First-principles data

ordered Si₀.₅Ge₀.₂₅Sn₀.₂₅ in P4̄m2 (under biaxial strain of -0.5% in the (001) plane) was studied in DFT (PBEsol), where its cell volume per atom equals 24 Å³ per atom.
B2 LuAu in Pm-3m (-1.5% biaxial strain in the (001) plane) was studied in DFT (PBEsol), where its density of electronic states g(E) within roughly 0.2 eV on either side of the Fermi level equals 0.481 states/eV per atom, its mean Fermi velocity ⟨v_F⟩ equals 7.066 10⁵ m/s, its polarization-averaged intraband plasma energy equals 5.947 eV, its in-plane Drude plasma frequency equals 5.888 eV, its ħω_p,c equals 6.062 eV and its mean ρ_0 × λ over crystal directions equals 11.20 10⁻¹⁶ Ω m².
Within DFT (PBEsol), α-CuGaO₂ is found to have an average electron effective mass of 0.47 m0.
K₄BeP₂ in R3̄m was studied in DFT (PBEsol), where its cell volume per atom equals 31 Å³ per atom. In the lab, it shows a volume of 32.36 Å³/atom (diffraction).
Within GLLB-SC, antifluorite Li₂Se in Fm3̄m ((001) plane strained biaxially by +1.5%, remaining dimensions unchanged) is found to have a hole conductivity effective mass (directional harmonic mean) of 0.683 m0.
Within DFT (PBEsol), 211 MAX phase Ti₂AlC (under biaxial strain of -0.75% in the (0001) plane) is found to have a strain perpendicular to the (0001) plane of 0.349 %.
ilmenite-type ZnTiO₃ in R3̄ was studied in mBJ, where its theoretical smallest valence-to-conduction band gap at the same k-point equals 3.959 eV. In the lab, it shows a band gap of 3.1 eV.
K₄HI₃ in Pm3̄m was studied in AM05 (remark: doubtful: the cell and its end members may not have kept one structure), where its E_mix (ref. KI and KH, both Fm3̄m) equals 68.02 meV per atom.
layered LiCoO2 in R-3m was studied in DFT-LDA, where its hole conductivity effective mass (directional harmonic mean) equals 3.855 m0.
NaCl-type YS was studied in DFT (PBEsol), where its cell volume per atom equals 20 Å³ per atom. When it is measured, the volume is 20.65 Å³/atom (diffraction).
GeSiC2 in P-4m2 was studied in AM05, where its cell volume per atom equals 11 Å³ per atom.
Within DFT (PBEsol), moissanite-6H (SiC) (under biaxial strain of +0.8% in the (112̄0) plane) is found to have a softest optical mode frequency at q = 0 (negative if unstable) of 138.6 cm-1, an orientation-averaged phonon thermal conductivity at room temperature of 332.2 W/m·K, a lattice thermal conductivity perpendicular to the c axis at room temperature of 379.3 W/m·K, a c-axis lattice thermal conductivity at room temperature of 237.9 W/m·K and a directionally averaged lattice thermal conductivity at room temperature without isotope scattering of 371.6 W/m·K. When SiC (6H, P63mc) is measured, the thermal conductivity is 4.9 W/(cm K) (single crystal, in the basal plane, 300 K, n-type, N impurity 1e17 per cm3, longitudinal heat flow). When unstrained SiC (6H, P63mc) is measured, the thermal conductivity is 4.9 W/(cm K) (298 K) and the thermal conductivity is 273 W/(m K) (single crystal, along c, 300 K, semi-insulating).
Within HSE03, zinc-blende AlAs in F4̄3m is found to have a theoretical band gap E_g of 1.9 eV. Experimentally, AlAs (F-43m) has a band gap of 2.16 eV (approximate).
Within DFT (PBE), Si-I (under 4 GPa) is found to have a bulk modulus B_0 of 106 GPa. Measurements on Si (diamond, Fd-3m) at ambient pressure find a bulk modulus of 97.88 GPa.
ordered Zr₀.₅Ti₀.₅N in P6̄m2 was studied in DFT (PBEsol), where its ρ_calc equals 6.574 g/cc, its nearest-neighbor distance averaged over all atoms equals 2.175 Å, its cell parameter a equals 3.046 Å, its lattice parameter c equals 5.252 Å and its ⟨d⟩ from the Ti site to its 6 NNs equals 2.154 Å.
LaPb₃ in Pm3̄m was studied in DFT-LDA (remark: doubtful), where its density of electronic states g(E) within roughly 0.4 eV on either side of the Fermi level equals 0.554 states/eV per atom.